Calculated properties

We ran PET-OMat-S (machine-learned potential) on CoNi7SiGe7 (space group Cm, monoclinic) ((100) biaxial strain, ε = +1.5%) and found that its energy relative to the unstrained cell is 2.087 meV/atom and its mean in-plane stress, positive in tension is 1.562 GPa.
When tantalum pentoxide (space group Pmm2, orthorhombic) (under an applied pressure of 10 GPa) is calculated with HSE06@PBE, the theoretical band gap is 4.01 eV. As measured, Ta2O5 (Amm2) at ambient pressure has a band gap of 4.0 eV (powder, diffuse reflectance).